Simulation summary

Task: estimate the SCAN0 result for AlGaPAs [R3m] (-1% uniaxial strain along [0001]).
Answer: calculated E_gap 2.9 eV

Task: estimate the DFT-r2SCAN result for Mo10TiTa [P-1].
Answer: d_max from Mo to its first coordination shell 3.193 Å

Task: estimate the DFT-PBEsol result for TlCdRhBr6 [P312].
Answer: volume 31 Å³/atom

When unstrained MgO (Fm-3m) is measured, the volume is 9.28 Å³/atom (77 K, diffraction).
Task: estimate the LAK result for rocksalt magnesium oxide (-2% uniaxial strain along [001]).
Answer: volume 9 Å³/atom

Task: estimate the EAM (force field) result for L11 AgPt [R-3m] (remark: without LO-TO splitting).
Answer: maximum zone-center phonon frequency (no LO-TO splitting) 186 1/cm

Task: estimate the DFT-PBEsol result for Al2IrNb [P4/mmm].
Answer: single-crystal elastic constant C13 144.6 GPa, single-crystal elastic constant C33 233.2 GPa, single-crystal elastic constant C44 134.2 GPa, νH 0.280, aggregate compressional wave velocity VP 5.799 km/s and aggregate shear-wave velocity VS 3.207 km/s

Task: estimate the SCAN+rVV10 result for GaInAl2PSb3 [Amm2].
Answer: formation enthalpy -0.2 eV/atom

As measured, unstrained CuAlO2 (delafossite, R-3m) has a thermal conductivity of 3.5 W/(m K) (298 K) and a thermal conductivity of 3.5 W/(m K) (298 K, bulk material).
Q: What does DFT-r2SCAN give for 2H-copper aluminum oxide (+2% biaxial strain in the (11-20) plane)?
A: The lowest zone-center optical phonon frequency (negative if imaginary) is 84.69 1/cm, the lattice thermal conductivity at room temperature, averaged over x, y and z is 48.80 W m-1 K-1, the lattice thermal conductivity perpendicular to the c axis at room temperature is 42.53 W m-1 K-1, the κL,c(300 K) is 61.34 W m-1 K-1 and the average lattice thermal conductivity of the isotopically pure crystal at room temperature is 49.47 W m-1 K-1.

Experimentally, Fe3Se4 (C2/m) has a formation enthalpy of -212.2 kJ/mol.
Task: estimate the DFT (LDA) result for Fe3Se4 [Fd-3m] (remark: not the ground state; doubtful: it includes the strain energy of another functional's geometry).
Answer: formation enthalpy -0.3 eV/atom

Task: estimate the DFT-HSE06 result for AgPd2Sr2 [C2/m].
Answer: volume 25 Å³/atom

Q: What does DFT-r2SCAN give for Al3Fe4 [I4/mmm] (+1.5% uniaxial strain along [001])?
A: The average DOS within approximately ±0.2 eV of the Fermi level is 0.458 states/eV per atom, the spin polarization near the Fermi level is -21.89 %, the highest spin moment of any atom is 2.652 μB, the energy relative to the unstrained structure is 1.066 meV per atom and the σ (uniaxial, tension positive) is 1.817 GPa.

Task: estimate the PET-OMat-S (machine-learned potential) result for HgK2SiSe4 [I-42m].
Answer: formation enthalpy -0.8 eV/atom

Task: estimate the DSH+SOC result for Ag4NaCl5 [I4/mmm].
Answer: calculated E_gap 4.0 eV

Q: What does PET-OMAD-S (machine-learned potential) give for AlGa4Sb5 [I-4m2]?
A: The single-crystal elastic constant C44 is 35.39 GPa, the νH is 0.266, the theoretical Vickers hardness (Hv, empirical model) is 4.037 GPa, the aggregate compressional wave velocity VP is 3.976 km/s, the aggregate shear-wave velocity VS is 2.245 km/s and the Debye temperature from elastic constants is 243.0 K.

Task: estimate the DFT-r2SCAN result for HgCdMg2Te4 [Pm].
Answer: conduction-band effective mass 0.14 m_e

Task: estimate the DFT (LDA) result for SnCaSr2O [P4/mmm].
Answer: volume 24 Å³/atom

Q: What does PBEsol+D3(BJ) give for Cu2GaBTe4 [I-4]?
A: The volume is 23 Å³/atom.

Q: What does DFT-PBEsol give for Li2SiSe2S [Cc] (remark: doubtful)?
A: The conduction-band effective mass is 0.46 m_e.

Task: estimate the DFT (LDA) result for SnCu2Au2Sb [R3m].
Answer: average DOS within approximately ±0.2 eV of the Fermi level 0.342 states/eV per atom

Q: What does DFT-r2SCAN give for In3Zn3Co3Zr2Hf [Imm2] (+1.5% biaxial strain in the (001) plane, other dimensions held)?
A: The lowest zone-center optical phonon frequency (negative if imaginary) is 42.09 1/cm.

Task: estimate the DFT-r2SCAN result for Mg6SO3Se2 [P1].
Answer: lowest zone-center optical phonon frequency (negative if imaginary) 73.39 1/cm, average high-frequency dielectric constant 3.966 and n_avg (long-wavelength limit, mean over directions) 1.992

Task: estimate the rev-vdW-DF2 result for CuC2N3 [Cmcm].
Answer: formation enthalpy 0.3 eV/atom

Task: estimate the DFT-r2SCAN result for Sn2TiS2Se4 [C2/m] (remark: doubtful: it includes the strain energy of another functional's geometry).
Answer: formation enthalpy -0.7 eV/atom

Q: What does DFT-HSE06 give for CuAg2AsS4 [I-4]?
A: The formation enthalpy is -0.2 eV/atom.

Q: What does DFT-r2SCAN give for Y2PdCd [P4/mmm]?
A: The calculated E_gap is 0.0 eV.

Q: What does DFT-PBEsol give for ZnZrSc2 [P4/mmm] (remark: doubtful: the average over energy may be far from the value at the Fermi level itself, and can even change the other way)?
A: The average DOS within approximately ±0.2 eV of the Fermi level is 1.019 states/eV per atom.

Task: estimate the HSE12s result for TaAu3 [P-6m2].
Answer: average DOS within approximately ±0.2 eV of the Fermi level 0.348 states/eV per atom, average vF 7.027 10⁵ m/s and total energy with respect to the P4/mmm structure 46.62 meV per atom

Q: What does DFT-PBEsol give for HgCdMgS3 [Cm] (remark: doubtful)?
A: The εs is 11.

Task: estimate the mBEEF result for Na2InYIBr5 [P1] (remark: doubtful).
Answer: conduction-band effective mass 1.46 m_e

Q: What does DFT-r2SCAN give for Al3Ag2 [P-3m1]?
A: The lowest zone-center optical phonon frequency (negative if imaginary) is 69.96 1/cm.

Q: What does r²SCAN+SOC give for Cu3K2CsAs2 [R-3m] (at 4 GPa)?
A: The calculated minimum direct band gap is 0.908 eV.

Task: estimate the DFT-HSE06 result for Zn2Pt2Rh2NbTa [C222] (remark: without LO-TO splitting).
Answer: maximum zone-center phonon frequency (no LO-TO splitting) 252 1/cm